| compound | symmetry | system | theory | remark | result | experimental value |
|---|---|---|---|---|---|---|
| In3Ga2Sb4As | I-4m2 | - | MGGAC | - | hole conductivity effective mass (directional harmonic mean) 0.140 m_e | - |
| Ir2Co3Rh | Pmm2 | - | MS1 | - | magnetic moment 1.03 μ_B/atom | - |
| Bi2RuTiO6 | R-3m | - | r2SCAN meta-GGA | - | calculated density 8.578 g cm⁻³; average nearest-neighbor distance 2.049 angstrom; lattice parameter along the a axis 5.487 angstrom; c-axis lattice parameter 14.77 angstrom; average distance from the Ti site to its 6 nearest neighbors 1.963 angstrom | - |
| gadolinium oxide chloride | P4/nmm | [001] axis strained by +3%, remaining dimensions unchanged | GAM | - | largest on-site spin moment 6.739 μ_B; E_strain 1.518 meV atom⁻¹; uniaxial normal stress (compression negative) 1.318 GPa | - |
| Cu3Sn | P63/mmc | - | DFT (PBEsol) | - | mean atomic volume 13.9 Å³ per atom | Cu3Sn (Cmcm): volume = 14.29 Å³/atom (293 K, diffraction) |
| Rb2PbSn2Se4 | C2/m | - | HSE06 hybrid DFT | doubtful | hole conductivity effective mass (directional harmonic mean) 0.530 m_e | - |
| Bi3SbV4O16 | P2 | -0.8% biaxial strain in the (100) plane | r2SCAN meta-GGA | - | conduction-band effective mass 1.53 m_e | - |
| Mn2NiPd | P4/nmm | - | DFT (PBEsol) | not the ground state | modulus of elasticity (Hill average) 198.6 GPa; elastic modulus C11 291.3 GPa; elastic modulus C12 81.56 GPa; elastic modulus C13 156.3 GPa; elastic modulus C33 235.4 GPa; elastic modulus C44 102.8 GPa | - |